Calculated properties

Pt4Cu3Al (space group I4/mmm), -2% biaxial strain in the (001) plane by DFT (r2SCAN) -> electronic density of states near the Fermi level (within about 0.2 eV) 0.396 states/eV per atom, energy relative to the unstrained structure 5.095 meV per atom, ⟨σ_∥⟩ (tension positive) -3.458 GPa
RePd5 (space group Cmmm), -2.4% biaxial strain in the (001) plane by optB88-vdW -> electronic density of states near the Fermi level (within about 0.2 eV) 0.991 states/eV per atom
CrRh3 (space group Pmmn) by DFT-PBEsol -> electronic density of states near the Fermi level (within about 0.2 eV) 1.063 states/eV per atom
HfZrTaO6 (space group I4mm) by DFT (LDA) -> electronic density of states near the Fermi level (within about 0.2 eV) 0.535 states/eV per atom
Ge4SiC5 (space group Cm) by GFN1-xTB (tight binding) -> electronic density of states near the Fermi level (within about 0.2 eV) 0.104 states/eV per atom
V3NbFe2 (space group P4/mmm) by SCAN+rVV10 (remark: doubtful) -> electronic density of states near the Fermi level (within about 0.2 eV) 0.832 states/eV per atom, spin polarization near E_F 14.81 %, largest local magnetic moment (spin contribution) 2.002 μB
SbS3 (space group Cmcm) by vdW-DF-C09 -> electronic density of states near the Fermi level (within about 0.2 eV) 0.536 states/eV per atom
SrIn4As2 (space group C2/m), using the BaIn4As2 cell parameters by DFT-PBEsol -> electronic density of states near the Fermi level (within about 0.2 eV) 0.409 states/eV per atom
Ba2FeMoO6 (space group P4/mmm) by vdW-DF -> electronic density of states near the Fermi level (within about 0.2 eV) 0.300 states/eV per atom, spin polarization near E_F -48.59 %, largest local magnetic moment (spin contribution) 3.566 μB; vs expt.: Ba2FeMoO6 (Fm-3m): ordered moment 4.1 μB (for Fe, give or take 0.1, at 10 K, by neutron diffraction, on a powder)
Ga4NAs3 (space group Pmm2) by DFT (r2SCAN) -> electronic density of states near the Fermi level (within about 0.2 eV) 0.019 states/eV per atom
NbPt2S4Se2 (space group C2/m), at a pressure of 6 GPa by r²SCAN+D3(BJ) -> electronic density of states near the Fermi level (within about 0.2 eV) 0.441 states/eV per atom
V3Al (space group P63/mmc) by HISS (remark: doubtful: the average over energy may be far from the value at the Fermi level itself, and can even change the other way) -> electronic density of states near the Fermi level (within about 0.2 eV) 0.514 states/eV per atom
MnPt2Ga (space group Fm-3m) by LDA+SOC -> electronic density of states near the Fermi level (within about 0.2 eV) 0.579 states/eV per atom, largest local magnetic moment (spin contribution) 3.562 μB, largest magnitude of the atomic orbital moment μ_L 0.033 μB
Au3AsSeS2 (space group Cm) by rev-vdW-DF2 (remark: doubtful) -> electronic density of states near the Fermi level (within about 0.2 eV) 0.041 states/eV per atom
AuAgIn2 (space group P3m1) by DFT (LDA) -> electronic density of states near the Fermi level (within about 0.2 eV) 0.388 states/eV per atom, average Fermi velocity 8.048 10⁵ m/s
Ca2In6SiGe (space group Amm2) by optB88-vdW -> electronic density of states near the Fermi level (within about 0.2 eV) 0.375 states/eV per atom
Ag4Mg5Al (space group P4/mmm) by DFT-PBEsol (remark: doubtful) -> electronic density of states near the Fermi level (within about 0.2 eV) 0.310 states/eV per atom
YRh2P2 (space group P4/nmm) by DFT-PBEsol -> electronic density of states near the Fermi level (within about 0.2 eV) 0.474 states/eV per atom
Mn4CuAgGa2 (space group Pm), using the V4CuAgGa2 cell parameters by DFT (r2SCAN) -> electronic density of states near the Fermi level (within about 0.2 eV) 0.495 states/eV per atom, spin polarization near E_F -31.04 %, largest local magnetic moment (spin contribution) 3.723 μB
Ir5CoAl4 (space group P4/mmm), -1% biaxial strain in the (001) plane by DFT-PBEsol -> electronic density of states near the Fermi level (within about 0.2 eV) 0.499 states/eV per atom, spin polarization near E_F -55.69 %, largest local magnetic moment (spin contribution) 1.983 μB, magnetocrystalline anisotropy energy E_MCA (positive favors an easy axis) 0.185 meV per atom, magnetocrystalline anisotropy energy density (positive for an easy axis) 2.261 MJ/m³, m_L (most magnetic element) 0.025 μB
MnPt4Zn (space group P4/mmm) by DFT (r2SCAN) (remark: not the ground state) -> electronic density of states near the Fermi level (within about 0.2 eV) 0.484 states/eV per atom, spin polarization near E_F 21.73 %, largest local magnetic moment (spin contribution) 3.815 μB
Rh5Co (space group P-3m1), (0001)-plane biaxial strain: +0.5% by rVV10 -> electronic density of states near the Fermi level (within about 0.2 eV) 1.444 states/eV per atom, spin polarization near E_F -8.45 %, largest local magnetic moment (spin contribution) 1.808 μB, m_L (most magnetic element) 0.113 μB, energy relative to the unstrained structure 1.137 meV per atom, ⟨σ_∥⟩ (tension positive) 2.520 GPa
Mo3Au2 (space group I4/mmm) by MS-B86bl -> electronic density of states near the Fermi level (within about 0.2 eV) 0.812 states/eV per atom
Si2CSn (space group Pmm2), at a pressure of 1.5 GPa by DFT-PBEsol (remark: doubtful: the average over energy may be far from the value at the Fermi level itself, and can even change the other way) -> electronic density of states near the Fermi level (within about 0.2 eV) 0.406 states/eV per atom